Benchmark for Ruddlesden–Popper SrTb2Fe2O7

Volume. Calculations give 12.35 Å³/atom with r²SCAN+U and 12.23 Å³/atom with r²SCAN+U+rVV10. Measurements give 12.42 Å³/atom (diffraction).